DFT results

crystal & symmetry & case & method & result & measured \\
\hline
WRu₂Al intermetallic & Fm3̄m & - & DFT-PBEsol & density of states within about 0.2 eV of the Fermi level 0.982 states/eV per atom; mean Fermi velocity 2.579 10⁵ m/s & - \\
CoPd & P-6m2 & +2.4% uniaxial strain along [11-20] & DFT (r2SCAN) & density of states within about 0.2 eV of the Fermi level 0.872 states/eV per atom; mean Fermi velocity 3.737 10⁵ m/s; spin polarisation near the Fermi level -71.53 %; largest spin moment on one atom 2.141 μB & unstrained CoPd (alloy, Fm-3m): ordered moment 2 μB (for Co, neutron diffuse scattering) \\
GdFePt intermetallic & Imma & - & DFT-PBE & density of states within about 0.2 eV of the Fermi level 0.848 states/eV per atom; spin polarisation near the Fermi level -50.33 %; largest spin moment on one atom 6.654 μB & - \\
B11 ZrAg & P4/nmm & - & DFT (r2SCAN) & density of states within about 0.2 eV of the Fermi level 0.539 states/eV per atom; mean Fermi velocity 5.049 10⁵ m/s & - \\